{"compound": "ordered W0.5Mo0.5N", "space_group": "#25", "method": "PET-OMat-S (machine-learned potential)", "atomic volume [Å3/atom]": 10.3}
{"compound": "TiGe3O8", "space_group": "#12", "method": "rigid-ion Morse (force field)", "atomic volume [Å3/atom]": 9.7}
{"compound": "SnC", "space_group": "#187", "method": "r²SCAN", "atomic volume [Å3/atom]": 14.4}
{"compound": "Ge11Sn", "space_group": "P3m1", "method": "LDA", "atomic volume [Å3/atom]": 23.2}
{"compound": "YBi2O4Cl", "space_group": "P4/mmm", "experiment": "volume = 16.46 Å³/atom (diffraction)", "method": "MACE-MPA-0 (machine-learned potential)", "atomic volume [Å3/atom]": 17.4}
{"compound": "W3Mo5N8", "space_group": "P-6m2", "system": "-1.5% biaxial strain in the (0001) plane", "method": "r²SCAN", "atomic volume [Å3/atom]": 9.9}
{"compound": "Pb3HgTaP4", "space_group": "#215", "system": "at 8 GPa", "method": "PET-OMat-S (machine-learned potential)", "atomic volume [Å3/atom]": 25.9}
{"compound": "Mo2Al3", "space_group": "#139", "method": "LDA", "atomic volume [Å3/atom]": 14.8}
{"compound": "ordered CdS0.5Se0.5", "space_group": "#156", "system": "uniaxial strain ε = +3% along [0001]", "method": "PBE", "atomic volume [Å3/atom]": 28.3}
{"compound": "HfTa3N4", "space_group": "#166", "system": "at 2 GPa", "method": "PBE", "atomic volume [Å3/atom]": 10.9}
{"compound": "WNbCSi", "space_group": "#160", "system": "(0001) plane strained biaxially by +2.4%", "method": "r²SCAN", "atomic volume [Å3/atom]": 13.9}
{"compound": "Ba4PbSn5O15", "space_group": "#123", "method": "LDA", "atomic volume [Å3/atom]": 13.6}
{"compound": "BaFeCoAs2", "space_group": "I-4m2", "system": "+1% biaxial strain in the (001) plane", "method": "PBE", "atomic volume [Å3/atom]": 20.0}
{"compound": "SiGe5N8", "space_group": "Pm", "system": "+0.75% biaxial strain in the (010) plane", "method": "PBEsol", "atomic volume [Å3/atom]": 12.3}
{"compound": "FePtNi2", "space_group": "#25", "system": "(001) plane strained biaxially by -1.5%", "method": "PBE", "atomic volume [Å3/atom]": 12.3}
{"compound": "ordered Zr0.5Hf0.5O2", "space_group": "#123", "method": "PBEsol", "atomic volume [Å3/atom]": 10.8}